| Formula | Space group | System | Theory | Remark | Electron affinity [eV] | observed |
|---|---|---|---|---|---|---|
| Ga2NP(11-20) surface | R3m | 7.0 Å thin film | PBE+D4 | - | 4.2 | - |
| anatase (titanium dioxide) | - | (110) slab, 4.0 Å thin film | LDA+U | - | 3.8 | TiO2 (anatase, I41/amd): electron affinity 3.9 eV |
| In5GaSe6 | - | sheet | DFT (LDA) | doubtful | 4.6 | - |
| bulk Janus 3R-MoSSe | - | two-dimensional structure, 2-layer | optB86b-vdW | doubtful | 5.0 | - |
| Al2InSb3(11-20) surface | P3m1 | 4.5 Å thin film | DFT (PBE) | - | 3.7 | - |
| WSSe | R3m | two-dimensional structure, 1 monolayer | MS2 | doubtful | 4.1 | - |
| tetragonal gamma-lithium aluminate(001) surface | - | 7.8 Å thin film | DFT (PBEsol) | - | 2.6 | - |
| AgCuS | Pnma | (010) surface, 7.9 Å film | DFT (PBEsol) | - | 4.1 | - |
| Pt3Se2S4 | - | sheet | HSE06@PBE | - | 4.3 | - |
| ZnMgO2(110) surface | P4/mmm | 8.5 Å thin film | DFT (LDA) | - | 3.6 | - |
| arsenopyrite iron arsenic sulfide(100) surface | - | 10.4 Å thin film | DFT (PBEsol) | doubtful | 4.7 | - |
| Y2GeI2 | R-3m | two-dimensional structure, 1 monolayer | DFT (LDA) | - | 4.7 | - |
| Sn2STe | R-3m | (11-20) surface, 4.3 Å film | DFT (PBEsol) | - | 3.7 | - |
| ZnSiN2 | P3m1 | (11-20) surface, 10.7 Å film | HSE06@PBE | - | 3.7 | - |
| LaYO3 | P21/m | (010) surface, 3.8 Å film | PBE0@PBE | - | 0.9 | - |
| Ba2LaTaO6 | C2/m | (010) surface, 9.1 Å film | DFT (r2SCAN) | - | 2.6 | - |
| antifluorite lithium sulfide(110) surface | - | 8.1 Å thin film | DFT (PBE) | - | 1.8 | - |
| GaAlO3 | Cc | (010) surface, 11.2 Å film | DFT (r2SCAN) | - | 3.7 | - |
| H2Cd2O2BrCl | P3m1 | (11-20) surface, 3.7 Å film | hybrid DFT (HSE06) | - | 3.5 | - |
| Mo3WO12 | Cm | two-dimensional structure, 1 monolayer | rev-vdW-DF2 | doubtful | 7.6 | - |
| zinc-blende boron phosphide(110) surface | - | 8.0 Å thin film | WC | - | 5.2 | - |
| Sr2GaTaO6 | I4/m | (100) surface, 11.1 Å film | DFT (PBE) | - | 2.6 | - |
| wurtzite aluminum phosphide(10-10) surface | P63mc | 6.7 Å thin film | MS2 | - | 3.8 | - |
| CdCl2-type CoCl2 | R-3m | sheet, 2 layers | PBE+U | - | 4.5 | - |
| MgSn3O4 | Cm | sheet, 1 layer | r²SCAN+D3(BJ)-ATM | doubtful | 3.0 | - |
| In2NP(11-20) surface | P3m1 | 7.6 Å thin film | PBE+D3(BJ) | - | 4.6 | - |
| Sn3S4Se2 | C2/m | two-dimensional structure, 1 monolayer | r²SCAN+D3(BJ) | - | 5.2 | - |
| rock-salt sodium bromide(110) surface | - | 16.7 Å thin film | DFT (PBE) | - | 2.2 | NaBr (Fm-3m): electron affinity 0.4 eV (experimental parameter quoted from the review by Poole et al.) |
| MoWS2Se2 | Pm | two-dimensional structure, 1 monolayer | HSE06@PBE | doubtful | 3.9 | - |
| Bi2Sb2SeTe5 | - | two-dimensional structure | hybrid DFT (HSE06) | doubtful | 4.4 | - |
| CuPt-ordered In2AsSb(11-20) surface | - | 4.5 Å thin film | DFT (PBE) | - | 3.7 | - |
| InCuPI(11-20) surface | R3m | 10.3 Å thin film | DFT (LDA) | - | 4.3 | - |